Computed values

According to MS-PBEl, LaMn2GeSi (space group I4mm) (+1.5% biaxial strain in the (001) plane) has a DOS near EF (about ±0.2 eV) of 0.622 states/eV per atom, a spin polarisation in the vicinity of the Fermi level of -47.94 %, a max. atomic spin moment ms of 2.375 μB, a strain energy of 4.783 meV/atom and an average in-plane normal stress (+ tensile, − compressive) of 3.096 GPa.
At the WC level, the Ag-Cd compound AgCd₅ (space group No. 123) (remark: doubtful) shows a DOS near EF (about ±0.2 eV) of 0.387 states/eV per atom.
At the DFT-r2SCAN level, the Fe-Pd compound FePd₇ (space group No. 225) (under biaxial strain of +0.75% in the (110) plane) shows a DOS near EF (about ±0.2 eV) of 1.039 states/eV per atom, a spin polarisation in the vicinity of the Fermi level of -59.03 %, a max. atomic spin moment ms of 3.642 μB, a mL (most magnetic element) of 0.065 μB, a strain energy of 1.467 meV/atom and an average in-plane normal stress (+ tensile, − compressive) of 2.120 GPa.
At the DFT-r2SCAN level, the Mg-Sc-Hf compound MgScHf (space group No. 107) shows a DOS near EF (about ±0.2 eV) of 0.677 states/eV per atom, a mean carrier speed at the Fermi energy of 3.151 10⁵ m/s, a Voigt–Reuss–Hill shear modulus of 44.11 GPa, a Hill Young's modulus EH of 108.1 GPa, a C11 of 140.3 GPa and a C12 of 12.64 GPa.
According to DFT-PBEsol, the Sc-Cr-Ir compound ScCrIr₆ (space group No. 123) has a DOS near EF (about ±0.2 eV) of 0.673 states/eV per atom, a Voigt–Reuss–Hill shear modulus of 183.6 GPa, a Hill Young's modulus EH of 460.0 GPa, a C11 of 558.6 GPa, a C12 of 117.2 GPa and a C13 of 240.0 GPa.
According to DFT-r2SCAN, Rh3Co4Ti (space group Pmm2) (on the lattice of Rh3Co4Ni) (remark: doubtful) has a DOS near EF (about ±0.2 eV) of 0.978 states/eV per atom, a spin polarisation in the vicinity of the Fermi level of -20.00 % and a max. atomic spin moment ms of 1.962 μB.
According to DFT-HSE06, Sc4CoCu2Ga (space group R-3m) has a DOS near EF (about ±0.2 eV) of 0.487 states/eV per atom.
At the DFT-r2SCAN level, CoPtPd2 (space group I-4m2) shows a DOS near EF (about ±0.2 eV) of 1.052 states/eV per atom, a mean carrier speed at the Fermi energy of 2.810 10⁵ m/s, a spin polarisation in the vicinity of the Fermi level of -55.74 %, a Voigt–Reuss–Hill shear modulus of 70.68 GPa, a Hill Young's modulus EH of 189.2 GPa and a C11 of 258.1 GPa.
At the rSCAN level, lanthanum hexaboride (space group No. 221) (in the unit cell of CaB₆) shows a DOS near EF (about ±0.2 eV) of 0.121 states/eV per atom.
At the optB88-vdW level, the Sr-Sc-Ni-Ga compound SrScNi₂Ga₂ (space group No. 164) shows a DOS near EF (about ±0.2 eV) of 0.815 states/eV per atom.
According to BEEF-vdW, Zr4TaN4 (space group I4/m) (+3% biaxial strain in the (001) plane, other dimensions held) has a DOS near EF (about ±0.2 eV) of 0.379 states/eV per atom, a strain energy of 39.16 meV/atom and an average in-plane normal stress (+ tensile, − compressive) of 14.88 GPa.
At the DFT-r2SCAN level, hafnium germanide (Hf₂Ge) (space group No. 140) (under biaxial strain of -0.8% in the (110) plane) shows a DOS near EF (about ±0.2 eV) of 0.369 states/eV per atom, a strain energy of 2.334 meV/atom and an average in-plane normal stress (+ tensile, − compressive) of -2.390 GPa.
According to OFR2, SrNi2Ga2 (space group I4/mmm) has a DOS near EF (about ±0.2 eV) of 0.729 states/eV per atom.
According to DFT-HSE06, niobium molybdenum chromium carbide (NbMoCr₃C₂) (space group No. 8) (uniaxial strain ε = -1% along [001]) (remark: doubtful: the average over energy may be far from the value at the Fermi level itself, and can even change the other way) has a DOS near EF (about ±0.2 eV) of 0.392 states/eV per atom.
According to DFT-PBEsol, the Mo-Mn-Al compound MoMn₂Al₅ (space group No. 139) (uniaxial strain ε = -4.5% along [100]) has a DOS near EF (about ±0.2 eV) of 0.549 states/eV per atom, a spin polarisation in the vicinity of the Fermi level of -1.16 %, a max. atomic spin moment ms of 2.062 μB, a strain energy of 9.947 meV/atom and a σ_uniaxial (tensile > 0) of -4.959 GPa.
According to optPBE-vdW, the Fe-Pb compound FePb (space group No. 191) (parallel spin alignment) has a DOS near EF (about ±0.2 eV) of 0.734 states/eV per atom, a spin polarisation in the vicinity of the Fermi level of -27.45 % and a max. atomic spin moment ms of 2.425 μB.
At the DFT-PBEsol level, Cu2Ag (space group P63/mmc) shows a DOS near EF (about ±0.2 eV) of 0.259 states/eV per atom.
According to WC, tungsten diarsenide (space group No. 36) has a DOS near EF (about ±0.2 eV) of 0.214 states/eV per atom.
According to WC, BaPbNCl (space group No. 25) (under 6 GPa) has a DOS near EF (about ±0.2 eV) of 0.226 states/eV per atom and a mean carrier speed at the Fermi energy of 4.589 10⁵ m/s.
At the DFT-PBEsol level, the Sc-Au-Zn compound ScAu₆Zn (space group No. 123) (in the unit cell of TiAu₆Zn) shows a DOS near EF (about ±0.2 eV) of 0.542 states/eV per atom.
At the PBEsol+SOC level, AlB2-type CrB2 (space group P6/mmm) (+1.5% biaxial strain in the (0001) plane) shows a DOS near EF (about ±0.2 eV) of 0.847 states/eV per atom, a max. atomic spin moment ms of 0.342 μB and a largest single-atom μ_orb (magnitude) of 0.015 μB. Experiment gives CrB2 (P6/mmm) an ordered moment of 0.5 μB (for Cr, in a cycloidal order, by neutron scattering, on a very thin sample).
At the HSE06+D3(BJ) level, 1T-tantalum disulfide (-2.25% [11-20] uniaxial strain, lateral dimensions fixed) shows a DOS near EF (about ±0.2 eV) of 0.372 states/eV per atom and a mean carrier speed at the Fermi energy of 6.940 10⁵ m/s.
At the DFT-PBEsol level, the Ag-Cu compound Ag₆Cu (space group No. 148) shows a DOS near EF (about ±0.2 eV) of 0.265 states/eV per atom, a Voigt–Reuss–Hill shear modulus of 30.62 GPa, a Hill Young's modulus EH of 84.85 GPa, a C11 of 178.0 GPa, a C12 of 101.8 GPa and a C13 of 89.46 GPa.
According to DFT-r2SCAN, praseodymium oxyselenide (space group No. 164) (in the unit cell of Pr₂O₂S) (remark: doubtful: the cell isn't fully relaxed) has a DOS near EF (about ±0.2 eV) of 0.801 states/eV per atom, a spin polarisation in the vicinity of the Fermi level of 100 % and a max. atomic spin moment ms of 1.844 μB.
According to DFT-HSE06, gallium hafnium zirconium nitride (GaHfZr₂N₄) (space group No. 10) has a DOS near EF (about ±0.2 eV) of 0.253 states/eV per atom.
According to DFT-r2SCAN, the Y-Ir-Zn compound Y₂IrZn (space group No. 123) has a DOS near EF (about ±0.2 eV) of 0.595 states/eV per atom.
According to SOGGA, Heusler FeCo₂Ge (space group No. 225) (under biaxial strain of -3% in the (110) plane) (remark: doubtful: the average over energy may be far from the value at the Fermi level itself, and can even change the other way) has a DOS near EF (about ±0.2 eV) of 1.107 states/eV per atom.
According to DFT (LDA), the V-Mo-Cu compound V₄Mo₃Cu (space group No. 123) has a DOS near EF (about ±0.2 eV) of 1.038 states/eV per atom.
At the DFT-r2SCAN level, AlMo2Mn (space group F-43m) (remark: not the ground state) shows a DOS near EF (about ±0.2 eV) of 0.701 states/eV per atom, a mean carrier speed at the Fermi energy of 3.452 10⁵ m/s, a spin polarisation in the vicinity of the Fermi level of 16.94 % and a max. atomic spin moment ms of 3.470 μB.
At the TASK level, ZnSbP (space group No. 160) shows a DOS near EF (about ±0.2 eV) of 0.253 states/eV per atom and a mean carrier speed at the Fermi energy of 10.45 10⁵ m/s.
According to DFT-r2SCAN, U3Si (space group I4/mcm) (+1.6% biaxial strain in the (100) plane) has a DOS near EF (about ±0.2 eV) of 1.911 states/eV per atom, a strain energy of 9.120 meV/atom and an average in-plane normal stress (+ tensile, − compressive) of 4.671 GPa.
At the LAK level, TiCo4Al3 (space group I4/mmm) (at 9 GPa) shows a DOS near EF (about ±0.2 eV) of 0.465 states/eV per atom, a spin polarisation in the vicinity of the Fermi level of 69.20 % and a max. atomic spin moment ms of 0.548 μB.